compound & space group & functional & remark & highest zone-center phonon frequency [cm⁻¹] & experimental value \\
\hline
trigonal Ca(OH)2 & P-3m1, #164 & vdW-DF3-opt2 & without LO-TO splitting & 3625 & highest zone-centre phonon = 3645 cm⁻¹ (brucite type, powder, infrared spectroscopy) \\
orthorhombic YTiO3 & - & r2SCAN+rVV10 & without LO-TO splitting & 616 & highest zone-centre phonon = 650 cm⁻¹ (single crystal, 80 K, polarized Raman scattering) \\
alpha-Li2IrO3 & C2/m, #12 & revPBE & without LO-TO splitting & 637 & highest zone-centre phonon = 640 cm⁻¹ (powder, micro-Raman) \\
chalcopyrite CuInS2 & - & optB86b-vdW & without LO-TO splitting & 311 & highest zone-centre phonon = 328 cm⁻¹ (infrared spectroscopy) \\